## monoclinic KLaPdO₃ in C2/m
GW (G0W0@r²SCAN) results
theoretical band gap: 2.23 eV

## La2Rh4PtB4 in Fmmm
r2SCAN results
theoretical band gap: 0.00 eV

## BaBS3 in P1
r²SCAN+rVV10 results
theoretical band gap: 2.60 eV

## triclinic C₈H₁₆Cl₃N₄S₂Sb in P-1
HSE06 results
theoretical band gap: 3.80 eV

## tetragonal CrIrO₄ in I4₁md
r²SCAN+U results
theoretical band gap: 0.00 eV

## monoclinic CsLiSO₃·2H₂O in Cm
HSE06 results
theoretical band gap: 5.90 eV

## rhombohedral Bi₂MgSe₄ in R-3m
HSE06 results
theoretical band gap: 1.20 eV

## Cs4Au6S5 in P31m
HSE06 results
theoretical band gap: 3.12 eV

## orthorhombic EuYAgTe₃ in Cmcm
r²SCAN+rVV10 results
theoretical band gap: 0.28 eV

## triclinic C₁₄H₁₄Mn₂N₂O₁₆P₂ in P-1
r²SCAN+rVV10 results
theoretical band gap: 0.34 eV

## YBiO4 in C2/c
HSE06 results
theoretical band gap: 2.23 eV

## tetragonal Sr₂CaPd₄Ge₃ in P-4m2
r2SCAN results
theoretical band gap: 0.00 eV

## monoclinic Cs₂ThCl₈ in C2/m
r²SCAN+rVV10 results
theoretical band gap: 3.25 eV

## monoclinic NaTl₂NpCl₆ in C2/m
HSE06 results
theoretical band gap: 3.02 eV

## triclinic Li₁₂Mo₅O₁₇ in P-1
HSE06 results
theoretical band gap: 1.51 eV

## monoclinic germanium phosphide in C2/m
HSE06 results
theoretical band gap: 1.11 eV
experiment: band gap 0.9 eV